DFT results

Task: estimate the r²SCAN result for YCu₅ (space group F-43m) (remark: metallic, and in good metals electrons carry most of the heat).
Answer: electronic thermal conductivity by Wiedemann Franz at 300 K 21 W/(m K), bulk over shear modulus 3.37, longitudinal sound speed 4.61 km/s, transverse sound speed 2.12 km/s, mean sound speed 2.39 km/s, Debye temperature 294 K and minimum lattice thermal conductivity 0.84 W/(m K)

Experimentally, CaBi2 (Cmcm) has a Debye temperature of 157 K (orthorhombic ZrSi2 type, single crystal, calorimetric, low-temperature specific heat in 500 Oe).
Q: What does r²SCAN+rVV10 give for CaBi₂ (space group Cmcm) (remark: metallic, and in good metals electrons carry most of the heat)?
A: The electronic thermal conductivity by Wiedemann Franz at 300 K (PBEsol + spin-orbit coupling) is 13 W/(m K), the bulk over shear modulus is 2.15, the longitudinal sound speed is 2.88 km/s, the transverse sound speed is 1.54 km/s, the mean sound speed is 1.72 km/s, the Debye temperature is 164 K and the minimum lattice thermal conductivity is 0.34 W/(m K).